{"formula": "ScAlCO", "sg": "P63mc", "xc": "PBEsol", "volume per atom [Å³ per atom]": 11.5, "experimental value": "ScAlCO (R-3m): volume 11.55 Å³/atom (293 K, diffraction)"}
{"formula": "AuLaSrSTe2", "sg": "#63", "xc": "PBEsol", "volume per atom [Å³ per atom]": 27.9}
{"formula": "Cs3TaO2S2", "sg": "Imm2", "xc": "PBEsol", "volume per atom [Å³ per atom]": 35.7}
{"formula": "V3Mn", "sg": "P4/mmm", "xc": "r2SCAN", "volume per atom [Å³ per atom]": 12.4}
{"formula": "wurtzstannite HgCu2GeS4", "xc": "LDA", "volume per atom [Å³ per atom]": 19.0, "experimental value": "HgCu2GeS4 (I-42m): volume 19.84 Å³/atom (diffraction)"}
{"formula": "CaZn4Se5", "sg": "I-4m2", "xc": "HSE06", "volume per atom [Å³ per atom]": 25.3}
{"formula": "ReGe", "sg": "P213", "xc": "PBEsol", "volume per atom [Å³ per atom]": 14.5}
{"formula": "Zr6Ge2Al", "sg": "#189", "xc": "SCAN", "volume per atom [Å³ per atom]": 20.5}
{"formula": "Hg2Cd4Se2TeS3", "sg": "#5", "case": "under an applied pressure of 2 GPa", "xc": "HSE06", "volume per atom [Å³ per atom]": 27.3}
{"formula": "NiPdIn2", "sg": "#123", "xc": "SCAN+rVV10", "volume per atom [Å³ per atom]": 16.1}
{"formula": "Ga5PN3Sb", "sg": "#44", "xc": "PBEsol", "volume per atom [Å³ per atom]": 15.7}
{"formula": "LaLuS3", "sg": "Pnma", "xc": "r2SCAN+D3(BJ)-ATM", "volume per atom [Å³ per atom]": 24.1}